At the DFT-HSE06 level, Y2SeBr3 (Imm2) shows a theoretical band gap of 0.00 eV.

According to r2SCAN+U, ZnV2O6 (C2221) has an average volume per atom of 24.1 Å^3/atom. Experiment gives ZnV2O6 (C2) a volume of 11.07 Å³/atom (diffraction).

At the DFT-r2SCAN level, FeSbSe (#14) shows a theoretical band gap of 0.71 eV.

At the DFT-r2SCAN level, LiCa2Mg (Pm-3m) shows a theoretical band gap of 0.00 eV.

At the DFT-r2SCAN level, Li2VHO2 (P-3m1) shows a net spin moment of 0.00 μB per atom.

At the r2SCAN+rVV10 level, CaPbCdCl6 (#174) shows a ΔH_f of -1.81 eV per atom.

According to r2SCAN+rVV10, CsZnFeSe3 (#40) has an average volume per atom of 28.4 Å^3/atom.

At the DFT-HSE06 level, Ti2GeO6 (#5) shows a ΔH_f of -2.63 eV per atom.

At the DFT-r2SCAN level, SrRuO4 (#36) shows a largest site-resolved magnetic moment of 0.79 μB, a volume magnetization μ_0M of 0.00 T and an energy of the lowest non-ferromagnetic order relative to the ferromagnetic state of -65.3 meV per magnetic atom.

At the r2SCAN+U fit to orders level, CoFeVO5 (#15) (transition: Néel) shows a mean-field Néel temperature T_N from energy mapping of 446 K, a Weiss temperature θ from a fit to spin-configuration energies of -343 K, a width of the magnon spectrum from mapping the energies of magnetic orders onto a spin model of 59 meV and a spin-wave speed c from a spin model fitted to the energies of magnetic orderings of 18.0 km/s.

At the DFT-r2SCAN level, AgCr2Te3I (#46) shows a largest site-resolved magnetic moment of 3.25 μB, a volume magnetization μ_0M of 0.35 T and an energy of the lowest non-ferromagnetic order relative to the ferromagnetic state of 36.3 meV per magnetic atom.

According to DFT-HSE06, CsCuCd2Se3 (#40) has a net spin moment of 0.00 μB per atom.

According to DFT-PBEsol, ZnTh2HfP2N8 (#5) has a ΔH_f of -1.17 eV per atom.

At the r2SCAN+D4 level, SbNH3Cl7 (#1) shows a density ρ of 2.60 g/cm^3 and a decomposition energy (negative if stable) of 74 meV per atom.

According to DFT-HSE06, NaBeSb (#129) has a theoretical min. direct gap of 1.01 eV, a density ρ of 4.01 g/cm^3 and a decomposition energy (negative if stable) of 33 meV per atom. When NaBeSb (Ni2In type, P63/mmc) is measured, the density is 3.71 g/cm³ (directly measured density).

According to a learned potential, BaS2O7 (barium pyrosulfate) (#44) has an energy difference E(lowest other structure found) − E(crystal) with both relaxed by an ML potential instead of DFT of -104 meV per atom.

At the DFT-r2SCAN level, PaNiPt2 (Cmcm) shows a net spin moment of 0.00 μB per atom.

According to DFT-r2SCAN, BaRh3Pb2 (#183) (without spin polarization) has an average volume per atom of 22.3 Å^3/atom.

According to DFT-r2SCAN, Lu3AgAu2In3 (#189) has a ΔH_f of -0.69 eV per atom.

At the r2SCAN+rVV10 level, K2PdAs2 (#63) shows a density ρ of 4.05 g/cm^3, a decomposition energy (negative if stable) of -68 meV per atom and a cohesive energy per atom of 3.09 eV per atom.

At the DFT-PBE level, K7Au6 (#139) shows an average volume per atom of 35.2 Å^3/atom.

At the r2SCAN+U level, CuIn2TiO6 (#1) (remark: the magnetic order is undecided) shows a net spin moment of 0.10 μB per atom.

According to r2SCAN+rVV10, Rb2Pt (#194) has a net spin moment of 0.00 μB per atom.

At the DFT-PBEsol level, RbLaF4 (#141) shows a net spin moment of 0.00 μB per atom.